formula, symmetry, case, functional, remark, result, experiment
L21 Co2MnGa, -, "Zn-on-Mn substitution (ZnMn), substituted fraction x = 1/8", WC, doubtful, net magnetic moment of the simulation cell (spin only) 29.33 Bohr magnetons, -
Sc5PdGa4(110) slab, No. 123, t_film = 9.4 Å, PBEsol, -, surface energy σ 1.38 J/m², -
MoIr5Al4, No. 123, -, HSE06, -, electronic DOS in a window of about ±0.2 eV centered on the Fermi energy 0.128 states/eV per atom, -
antimony(III) sulfide, No. 2, "Se-on-S substitution (SeS) (site 1 of 6), substituted fraction x = 1/24", r²SCAN+D3(BJ), -, "unit-cell parameter a 6.207 Å; unit cell dimension b 8.869 Å; lattice constant c 10.76 Å; doped-site bond distance d_avg, averaged over the 2 nearest neighbours 2.588 Å; atomic volume change ΔΩ/Ω_0 0.734 %", -
Hf5Te4(101) slab, No. 87, t_film = 10.5 Å, r²SCAN+D3(BJ), -, surface energy σ 1.45 J/m², -
MnNiV2O7, No. 5, -, r²SCAN+rVV10, not the ground state; doubtful: it includes the strain energy of another functional's geometry, formation enthalpy -2.26 eV per atom, -
CePtZn, Pnma, -, PBEsol, -, unit-cell parameter a 6.778 Å; unit cell dimension b 4.318 Å; lattice constant c 7.941 Å; density 11.45 g/cm3; mean NN distance 2.723 Å; minimum nearest-neighbour distance 2.651 Å, "a = 7.069, b = 4.351, c = 8.097 Å (X-ray diffraction, on the paper's own axes)"
CrPt2Pd, No. 123, "Co-on-Cr substitution (CoCr), substituted fraction x = 1/8", PBEsol, -, electronic DOS in a window of about ±0.4 eV centered on the Fermi energy 1.241 states/eV per atom; DOS spin polarization near E_F 36.29 %; net magnetic moment of the simulation cell (spin only) 21 Bohr magnetons; highest spin magnetic moment among all atomic sites 2.770 Bohr magnetons, -
MnZnFe4O8, No. 216, -, r²SCAN+rVV10, -, DOS spin polarization near E_F 40.09 %; highest spin magnetic moment among all atomic sites 4.208 Bohr magnetons, -
Zr5Ge4, No. 193, "Nb-on-Zr substitution (NbZr) (8-fold site), substituted fraction x = 1/20", r²SCAN+SOC, -, electronic DOS in a window of about ±0.4 eV centered on the Fermi energy 0.435 states/eV per atom, -
ordered In0.5Ga0.5Sb(010) slab, No. 26, t_film = 7.7 Å, r²SCAN, -, valence band maximum below the vacuum level 4.69 eV, -
La4PdAg3, P4/mmm, "(110) surface, 7.9 Å film", r²SCAN, -, computed energy gap 0.00 eV, -